Simulation summary

Calculations on ordered MoS1.5Se0.5 (space group Cm, No. 8) with rev-vdW-DF2 yield a cell length a of 12.62 Å, a b of 3.204 Å, a c of 5.544 Å, a calculated density of 5.498 g/cc, an average distance from each atom to its closest neighbor of 2.429 Å and an interaxial angle β in the conventional cell of 98.32 deg.

With r²SCAN, we obtain for Mg2PCl (space group P-6m2, No. 187) an atomic volume of 22.5 Å3/atom.

With PBEsol, we obtain for Sc5InN6 (space group Cmmm) a cell length a of 4.504 Å, a b of 13.53 Å and a c of 4.504 Å.

Experiment gives Mg3As2 (Pn-3m) a volume of 22.70 Å³/atom (diffraction). With PBE+D3(BJ), we obtain for Mg3As2 (magnesium arsenide) (space group C2/m, No. 12) an atomic volume of 21.0 Å3/atom.